Ba3Ti3O6(BO3)2 (P-62m) | r2SCANh | cell volume per atom 12.7 Å³/atom; vs experiment: volume 13.03 Å³/atom (diffraction)
Ti$_{2}$PbSrO$_{6}$ (I4mm, #107) | DFT-r2SCAN | cell volume per atom 12.3 Å³/atom
pyrochlore-type scandium disilicate | DFT-r2SCAN | cell volume per atom 9.1 Å³/atom; vs experiment: Sc2Si2O7 (C2/m): volume 11.47 Å³/atom (diffraction)
SnMgAgKO$_{4}$ (P2$_{1}$/c, #14) | r2SCAN+rVV10 | cell volume per atom 13.2 Å³/atom